Simulation summary

| Formula | Symmetry | System | measured | Functional | Remark | Result |
|---|---|---|---|---|---|---|
| rhombohedral ordered CdS₀.₅Se₀.₅ | R3̄m | I_Se, 1 of 7 replaced | - | GGA-PBE | - | density of states within about 0.4 eV of the Fermi level 0.077 states/eV per atom |
| trigonal MnFeNi | P3m1 | - | - | MACE-MPA-0 (machine-learned potential) | - | elastic constant C44 70.95 GPa; Poisson's ratio (Hill average) 0.259; longitudinal speed of sound in a polycrystal 5.197 km/s; transverse speed of sound in a polycrystal 2.965 km/s; elastic Debye temperature 439.4 K |
| monoclinic ScCu₂AlO₄ | P2/m | V_Cu⁰ (site 2 of 2), pure-element reservoirs, 32-atom supercell | - | optB88-vdW | doubtful: it includes the strain energy of another functional's geometry | formation energy 1.19 eV |
| PbCdTe2 | R3m | - | - | DFT-LDA | - | volume 35.4 Å³/atom |
| PdNiSi2 | P21/m | (010) surface, 5.1 Å film | - | GGA-PBE | - | work function 4.53 eV |
| orthorhombic NiBiP | Pca2₁ | - | - | PET-OMat-S (machine-learned potential) | - | bulk modulus 88 GPa |
| cubic Sr₃In | Fm3̄m | - | - | PET-MAD-S 1.6 (machine-learned potential) | - | shear modulus (Hill average) 7.18 GPa; Young's modulus (Hill average) 19.29 GPa; elastic constant C11 22.55 GPa; elastic constant C12 19.31 GPa; elastic constant C44 16.96 GPa; Poisson's ratio (Hill average) 0.342 |
| Si3C | P3m1 | neutral Si vacancy (site 8 of 9), 36-atom cell | - | GGA-PBEsol | - | density of states within about 0.4 eV of the Fermi level 0.179 states/eV per atom |
| monoclinic KYC₄ | C2/m | Ca_Y, 1 of 6 replaced | - | GGA-PBE | - | lattice constant a 8.281 Å; lattice constant b 3.901 Å; lattice constant c 7.659 Å; mean distance from the doped site to its 6 nearest neighbours 2.664 Å; change in volume per atom 1.113 % |
| (100)-oriented tetragonal TlGaSe₂ surface | I4/mcm | 7.8 Å slab | - | GGA-PBEsol | - | ionization potential 5.55 eV |
| monoclinic Al₈C₃Si₂Ge | Cm | - | - | GGA-PBEsol | doubtful: it includes the strain energy of another functional's geometry | formation energy 0.17 eV/atom |
| (100)-oriented matlockite-type BaHCl surface | - | 4.3 Å slab | - | GGA-PBE | - | electron affinity 1.47 eV |
| triclinic Rb₂Au₂IBr₅ | P1 | - | - | HSEsol | - | calculated band gap 0.69 eV |
| (010)-oriented monoclinic Ga₃AlP₂As₂ surface | Cm | 7.9 Å slab | - | HSE06@PBE | - | electron affinity 3.87 eV |
| benitoite (BaTiSi₃O₉) | - | Liᵢ⁰, 28-atom supercell | - | PBEsol+U | - | net spin moment of the cell 1 μB; largest spin moment on one atom 0.898 μB |
| stishovite (SiO₂) | P4₂/mnm | (001)-oriented surface, 8.1 Å slab | bulk SiO2 (P42/mnm): optical gap 8.75 eV (single crystal, 290 K, optical absorption threshold) | PBE+D3(BJ) | - | calculated band gap 2.50 eV |
| (100)-oriented tetragonal HfNi₂Si₂ surface | I4/mmm | 7.5 Å slab | - | GGA-PBEsol | - | density of states within about 0.2 eV of the Fermi level 0.827 states/eV per atom |
| tetragonal ordered InP₀.₅As₀.₅ | I4̄2d | - | - | GGA-PBEsol | - | bulk modulus 62 GPa |
| In2SeS | Pmn21 | - | - | PET-OMat-S+D3(BJ) (machine-learned potential) | doubtful: it relaxed to a cell whose proportions differ from the given one's by over 8% | lowest optical phonon at the zone centre (negative if imaginary) 30.21 cm⁻¹ |
| monoclinic TiSnSe₄ | C2/m | - | - | PBE+D3(BJ) | - | formation energy -0.67 eV/atom |
| rock-salt PbTe | Fm-3m | (001) surface, 19.3 Å film | - | GGA-PBE | doubtful: it includes the strain energy of another functional's geometry | surface energy 0.14 J/m2 |
| MnZnS2 | Cm | Mg substituting for Zn, 1 in 8 | - | GGA-PBE | - | calculated widest gap near the Fermi level 1.282 eV; calculated gap between filled and empty levels 1.282 eV |
| rhombohedral BaHfCCl | R3m | V_Cl⁰, pure-element reservoirs, 28-atom supercell | - | r²SCAN | doubtful: it includes the strain energy of another functional's geometry | formation energy 4.34 eV |
| monoclinic Hf₂PS₂Cl | Pm | 2D sheet, 2 monolayers | - | HSE06@PBE | - | calculated smallest direct gap 1.088 eV |
| rhombohedral NbS₂ | R3̄m | 2D sheet, 1L | - | r²SCAN+rVV10 | - | density of states within about 0.2 eV of the Fermi level 0.576 states/eV per atom |
| ScIn2Ga3N6 | Cm | - | - | PET-OMat-S (machine-learned potential) | - | formation energy -0.48 eV/atom |
| trigonal In₃P₂Sb | P3m1 | - | - | PET-MAD-S 1.6 (machine-learned potential) | - | volume 28.6 Å³/atom |
| BiSb₃Se₃STe₂ | - | 2D sheet | - | GGA-PBEsol | doubtful | electron affinity 4.98 eV |
| (110)-oriented tetragonal Au₂CuSn surface | P4mm | 7.5 Å slab | - | PET-OMAD-S (machine-learned potential) | - | surface energy 0.58 J/m2 |
| triclinic Na₂CuAgCo₄O₈ | P1̄ | - | - | GGA-PBEsol | doubtful: it relaxed to a cell whose proportions differ from the given one's by over 8% | electron effective mass 0.84 m_e |
| ordered In₀.₅Ga₀.₅Te | - | 2D sheet | - | HSE03 | - | electron affinity 3.67 eV |
| MgZnGe2O6 | R3 | - | - | PBE+D3 | - | volume 10.2 Å³/atom |